First-principles data

With HSE12s+SOC, we obtain for LaSc5N6 (P-3m1) a volume of 12.3 Å³ per atom.

Calculations on WV (Fd-3m) with LDA yield a volume of 14.0 Å³ per atom.

With MS-B86bl, we obtain for Al6P5Sb (P3m1) a volume of 22.2 Å³ per atom.

Calculations on GaAl3N2Sb2 (P3m1) with r2SCAN yield a volume of 18.1 Å³ per atom.

Calculations on V5Mo2 (I4/mmm) (pressure: 5 GPa) with r2SCAN yield a volume of 13.6 Å³ per atom.

With HSE06, we obtain for Au4AgSn3 (Pmm2) (+1% uniaxial strain along [001]) a volume of 22.3 Å³ per atom.

Calculations on SrZnAg (P-6m2) with PBEsol yield a volume of 25.0 Å³ per atom.

With r2SCAN+rVV10, we obtain for MgGaAlO4 (R3m) a volume of 10.0 Å³ per atom.

With HSE06+D3(BJ), we obtain for Ta2Se (P4/nmm) (+1.6% uniaxial strain along [100]) a volume of 17.3 Å³ per atom. In the lab, unstrained Ta2Se (P4/nmm) shows a volume of 18.67 Å³/atom (diffraction).

Calculations on Cs2CuPbF6 (Fm-3m) with TM yield a volume of 17.7 Å³ per atom.

With N12, we obtain for ordered InP0.75Sb0.25 (I-42m) a volume of 27.1 Å³ per atom.

With LDA, we obtain for ordered Ta0.6Nb0.4 (R-3m) a volume of 17.2 Å³ per atom.

Calculations on barium silicide (P4332) (biaxially strained by -2% in the (111) plane) with HSE06 yield a volume of 24.5 Å³ per atom. As measured, unstrained BaSi2 (P-3m1) has a volume of 25.20 Å³/atom (diffraction).

With PBEsol, we obtain for B1 titanium(IV) carbide (-0.75% axial strain in the [001] direction) a volume of 9.8 Å³ per atom. In experiments on unstrained TiC (Fm-3m), the volume is 10.13 Å³/atom (diffraction).

With PBEsol, we obtain for ordered MgS0.25Se0.5Te0.25 (P-4m2) a volume of 26.8 Å³ per atom.

Calculations on CsRbLiRhBr6 (P3m1) (-1.5% biaxial strain in the (11-20) plane) with PET-OMAD-S (machine-learned potential) yield a volume of 29.3 Å³ per atom.